SCAN+rVV10 run on monoclinic Cu2SiS3 (Cc), at 2.5 GPa finished: computed band gap = 1.75 eV; vs observed: Cu2SiS3 (Cc) at ambient pressure: band gap 2.56 eV (powder)